Simulation summary

| Formula | Space group | Case | observed | Theory | Remark | Result |
|---|---|---|---|---|---|---|
| ScAlO3 | C2/m | - | ScAlO3 (Pnma): volume 9.30 Å³/atom (283 K, diffraction) | SevenNet-l3i5 (machine-learned potential) | - | atomic volume 10.7 Å³ per atom |
| rhombohedral Pb5S3Se2 | R-3m | - | - | DFT (LDA) | doubtful: it includes the strain energy of another functional's geometry | enthalpy of formation -0.54 eV per atom |
| trigonal PtSSe | P3m1 | N at the S position (site 4 of 4), x_N = 8.33% | - | DFT-PBE | - | density of states within about 0.4 eV of the Fermi energy 0.184 states/eV per atom |
| monoclinic LiAuI4 | P21/c | - | - | r2SCAN+D3(BJ) | doubtful: it includes the strain energy of another functional's geometry | enthalpy of formation -0.75 eV per atom |
| zinc-blende CdTe | F-43m | (110) slab, 20.6-Å-thick slab | - | DFT-PBE | - | surface energy γ 0.25 J/m² |
| In2Al2AsSb3 | R3m | Cd substituting for In (site 1 of 2), 1 in 8 | - | DFT (LDA) | - | density of states within about 0.4 eV of the Fermi energy 0.108 states/eV per atom |
| cubic Cu | Fm-3m | (110) slab, 7.6-Å-thick slab | - | DFT-PBEsol | doubtful | density of states within about 0.2 eV of the Fermi energy 0.390 states/eV per atom |
| rhombohedral BaPbS2 | R-3m | (11-20) slab, 8.7-Å-thick slab | - | rVV10 | - | E_vac − E_CBM 2.22 eV |